Calculated properties

Calculations on CoNi5In2 (Amm2) with r²SCAN yield a formation enthalpy of 0.00 eV/atom.

With PBE, we obtain for VAu (P4/mmm) a formation enthalpy of 0.02 eV/atom.

With r2SCAN+rVV10, we obtain for Na2Mn3O7 (P-1) a formation enthalpy of -2.11 eV/atom.

With r2SCAN+U, we obtain for Li11Mn2Rh4Ir3O20 (P-1) a formation enthalpy of -1.64 eV/atom.

Calculations on Li4AgSbS4 (P21/m) with r²SCAN yield a formation enthalpy of -0.97 eV/atom.

With r²SCAN, we obtain for RbAg2F6 (Aea2) a formation enthalpy of -1.66 eV/atom.

With r2SCAN+U, we obtain for V2B2O5 (P-1) a formation enthalpy of -2.45 eV/atom.

With PBEsol, we obtain for Mn5Si3 (P63/mcm) a formation enthalpy of -0.37 eV/atom. When it is measured, the formation enthalpy is -48 kcal/mol (D88, 298 K).

With PBE, we obtain for La3MnON4 (I4/mcm) a formation enthalpy of -1.49 eV/atom.

Calculations on Mn2RuOs (Fm-3m) with r²SCAN yield a formation enthalpy of -0.09 eV/atom.

Calculations on Li4Zr2Br9Cl3 (P1) with r²SCAN yield a formation enthalpy of -1.79 eV/atom.

Calculations on gadolinium ferrite (Pnma) with PBE yield a formation enthalpy of -2.38 eV/atom. When GdFeO3 (Pnma) is measured, the formation enthalpy is -1360 kJ/mol (298.15 K, solid-state electrochemical cells and DSC).

With PBE, we obtain for NpRh2Ge2 (I4/mmm) a formation enthalpy of -0.55 eV/atom.

With r2SCAN+rVV10, we obtain for Li3Ba2As4 (Ibam) a formation enthalpy of -0.97 eV/atom.

Calculations on HeCdV2O6 (C2/m) with r2SCAN+rVV10 yield a formation enthalpy of -2.08 eV/atom.

Calculations on AlSb3O8 (C2) with r2SCANh yield a formation enthalpy of -1.75 eV/atom.

With r2SCAN+U+rVV10, we obtain for antifluorite rubidium(I) oxide (Fm-3m) a formation enthalpy of -1.14 eV/atom. Measurements on it find a formation enthalpy of -339 kJ/mol (298 K).

Calculations on BeP2O6 (Fdd2) with r2SCAN+rVV10 yield a formation enthalpy of -2.50 eV/atom.

Calculations on BaPdSc2Se6 (C2/m) with r2SCAN+rVV10 yield a formation enthalpy of -1.43 eV/atom.

Calculations on BeB2C2 (Pbcm) (no spin) with PBE yield a formation enthalpy of -0.07 eV/atom.

Calculations on zinc telluride (P42/mnm) with r2SCAN+rVV10 yield a formation enthalpy of -0.47 eV/atom. Experiment gives ZnTe (F-43m) a formation enthalpy of -119.2 kJ/mol (experimental value from handbooks).

With r2SCAN+rVV10, we obtain for CsTaB2O6 (Amm2) a formation enthalpy of -2.82 eV/atom.

With r2SCAN+rVV10, we obtain for Tl2MgPdF6 (I4/m) a formation enthalpy of -2.35 eV/atom.

Calculations on Ba2SrSeO6 (Fm-3m) with HSE06 yield a formation enthalpy of -2.14 eV/atom.

Calculations on Na2NiO2 (Cmc21) with r2SCAN+rVV10 yield a formation enthalpy of -1.41 eV/atom.

With r2SCAN+D4, we obtain for PSOF7 (P-1) (no spin) a formation enthalpy of -2.32 eV/atom.

With r2SCANh, we obtain for hexagonal triberyllium dinitride a formation enthalpy of -1.20 eV/atom. In the lab, it shows a formation enthalpy of -136.5 kcal/mol (β, hexagonal, 298 K).

Calculations on FeAu(CO3)2 (P-1) with r2SCANh yield a formation enthalpy of -1.20 eV/atom.

With r2SCAN+rVV10, we obtain for TlWSe2Br (Pca21) a formation enthalpy of -0.71 eV/atom.

With r²SCAN, we obtain for Ta2V3Os2Si (Pm) a formation enthalpy of -0.35 eV/atom.

With PBEsol, we obtain for LiPd3 (Cmmm) a formation enthalpy of -0.28 eV/atom.

With r²SCAN, we obtain for BaSrHg2O4 (R-3m) a formation enthalpy of -1.80 eV/atom.